crystal & symmetry & case & theory & result & observed \\
\hline
cubic STO & Pm-3m & - & PBE & calculated density 4.977 g/cm3; average nearest-neighbor distance ⟨dNN⟩ 2.134 Å; lattice parameter along the a axis 3.941 Å; average Ti-site bond length (6 nearest neighbors) 1.971 Å & density 5.1 g/cm³ (synthetic, specific gravity), a = 3.904 Å (cubic perovskite, 300 K, X-ray diffraction) \\
lithium tungstate & Fd-3m & -2.4% equibiaxial strain in (001) & optB88-vdW & V/N 10.8 A^3/atom & unstrained Li2WO4 (C2/c): volume 10.36 Å³/atom (diffraction) \\
HfMo2N4Zr & Pmm2 & +2% equibiaxial strain in (001) & PBE+SOC & theoretical VBM–CBM gap 0.00 eV & - \\
CrNbCSi & R3m & +1% biaxial strain in the (0001) plane & PBEsol & V/N 12.3 A^3/atom & - \\